Within DFT-r2SCAN, Sc9Al3N2 (P-3m1) (at 12 GPa) is found to have a length of lattice vector a of 6.041 Å, a length of lattice vector c of 7.409 Å, a ρ of 3.641 g/cm³, a ⟨d$_{NN}$⟩ of 2.319 Å, a d$_{min}$(Al–first shell) of 3.015 Å and a largest Al–ligand distance in the first coordination shell of 3.032 Å. Within DFT-PBEsol, cubic LaAlF$_{6}$ (No. 225) is found to have a volume per atom of 17.6 Å³ per atom. orthorhombic Rh$_{3}$CuZn$_{4}$ (No. 63) was studied in PET-OMat-S (machine-learned potential) (remark: without LO-TO splitting), where its highest phonon wavenumber at q = 0 (without LO–TO splitting) equals 253 cm^-1. rhombohedral Pb$_{2}$Sn$_{2}$MgSe$_{5}$ (No. 160) was studied in optB88-vdW, where its calculated minimum vertical band gap equals 0.279 eV. Within MACE-MPA-0 (machine-learned potential), trigonal Ti$_{2}$N$_{2}$O (No. 164) (remark: without LO-TO splitting) is found to have a highest phonon wavenumber at q = 0 (without LO–TO splitting) of 598 cm^-1. carbon dioxide phase I (-1.5% axial strain in the [110] direction) was studied in HSE06+D3, where its volume per atom equals 15.2 Å³ per atom. Measurements on unstrained CO2 (Pa-3) find a volume of 14.82 Å³/atom (150 K, diffraction). Within DFT-PBEsol, rhombohedral Al$_{3}$S$_{2}$ (No. 166) (remark: without LO-TO splitting) is found to have a highest phonon wavenumber at q = 0 (without LO–TO splitting) of 358 cm^-1. Within MACE-MPA-0 (machine-learned potential), HfSc5Ru8In2 (P2/m) is found to have a bulk modulus of 144 GPa. A sheet of B2NSb (+0.75% biaxial strain in its plane) was studied in LAK, where its calculated bandgap energy equals 0.38 eV. Within revTPSS, hexagonal HgBeP (No. 194) (same cell size and shape as NaBeP) is found to have a near-Fermi-level density of states (DOS, window half-width ≈ 0.2 eV) of 0.283 states/eV per atom. Within PET-MAD-S 1.6 (machine-learned potential), tetragonal CuAlSeS (No. 81) is found to have a frequency of the lowest Γ-point optical mode (negative values denote imaginary frequencies) of 53.44 cm^-1. Within DFT-HSE06, orthorhombic MnTe$_{5}$ (No. 65) (remark: not the ground state) is found to have a near-Fermi-level density of states (DOS, window half-width ≈ 0.2 eV) of 0.238 states/eV per atom, a spin polarization ratio near the Fermi energy of 23.33 % and a max. atomic spin moment m$_{s}$ of 4.314 Bohr magnetons. rhombohedral Mg$_{2}$In$_{3}$MnS$_{8}$ (No. 166) (under 1.5 GPa pressure) was studied in DFT-PBEsol, where its near-Fermi-level density of states (DOS, window half-width ≈ 0.4 eV) equals 0.182 states/eV per atom, its spin polarization ratio near the Fermi energy equals 52.61 % and its max. atomic spin moment m$_{s}$ equals 3.620 Bohr magnetons. Within HSE12, tetragonal BaAgCuBi$_{2}$ (No. 129) is found to have a calculated bandgap energy of 0.00 eV. monoclinic Ba$_{2}$BiNbO$_{6}$ (No. 12) was studied in WC (remark: doubtful), where its directional harmonic mean hole mass ⟨1/m$_{h}$*⟩⁻¹ equals 0.407 m_0. C10H10Cl6IN2P (C2/m) was studied in HSE06+D3(BJ), where its calculated bandgap energy equals 3.35 eV. Within DFT (LDA), CaInBr3 (Pnma) is found to have a frequency of the lowest Γ-point optical mode (negative values denote imaginary frequencies) of 21.72 cm^-1. Within DFT-PBEsol, trigonal Na$_{2}$MnF$_{6}$ (No. 162) (antiferromagnetic order between adjacent (10$\bar{1}$0) planes) is found to have a volume per atom of 12.5 Å³ per atom. Within TASK, stibnite Sb2S3 (Pnma) is found to have a calculated minimum vertical band gap of 2.100 eV. When it is measured, the smallest direct gap is 1.72 eV (single crystal, direct, optical absorption). Within DFT-r2SCAN, SrPdFeAs2 (F222) (+2.4% uniaxial strain along [001]) is found to have a net spin moment of 0.00 Bohr magnetons per atom. cubic NbMo$_{4}$Co (No. 216) was studied in GAM (remark: not the ground state; doubtful), where its volume per atom equals 16.5 Å³ per atom. orthorhombic AsInO$_{3}$ (No. 62) was studied in SevenNet-l3i5 (machine-learned potential), where its ΔH$_{f}$ equals -1.36 eV per atom. Within non-SCC DFTB+LJ (tight binding), triclinic C$_{15}$H$_{10}$O$_{2}$ (No. 2) (under 1.5 GPa pressure) is found to have a calculated bandgap energy of 2.41 eV. orthorhombic V$_{5}$Fe (No. 65) was studied in BLYP, where its near-Fermi-level density of states (DOS, window half-width ≈ 0.2 eV) equals 1.016 states/eV per atom. Within TM, orthorhombic FeCoPtAu$_{5}$ (No. 25) is found to have a near-Fermi-level density of states (DOS, window half-width ≈ 0.2 eV) of 0.546 states/eV per atom, a spin polarization ratio near the Fermi energy of -52.32 % and a max. atomic spin moment m$_{s}$ of 3.029 Bohr magnetons. A sheet of AgP2BiSe6 was studied in AM05, where its calculated minimum vertical band gap equals 1.493 eV. Within HISS, trigonal NaIrS$_{2}$ (No. 164) is found to have a frequency of the lowest Γ-point optical mode (negative values denote imaginary frequencies) of 120.6 cm^-1. orthorhombic TaAs (tantalum monoarsenide) (No. 63) was studied in mBEEF (remark: doubtful: it includes the strain energy of another functional's geometry), where its ΔH$_{f}$ equals -0.48 eV per atom. PtTa2Te6 (C2/m) was studied in rev-vdW-DF2, where its volume per atom equals 27.1 Å³ per atom. orthorhombic LaRu$_{2}$Si (No. 63) was studied in BLYP (remark: doubtful: it includes the strain energy of another functional's geometry), where its ΔH$_{f}$ equals -0.55 eV per atom. Within DFT-PBEsol, orthorhombic MnPt$_{7}$ (No. 65) ((001) in-plane biaxial strain of +1.5%) is found to have a near-Fermi-level density of states (DOS, window half-width ≈ 0.2 eV) of 1.209 states/eV per atom, a spin polarization ratio near the Fermi energy of 20.89 %, a max. atomic spin moment m$_{s}$ of 3.651 Bohr magnetons, an elastic strain energy of 5.087 meV/atom and an average in-plane stress (tensile positive) of 3.612 GPa. Within HISS, hexagonal ReIr$_{3}$ (No. 194) is found to have a volume per atom of 13.9 Å³ per atom.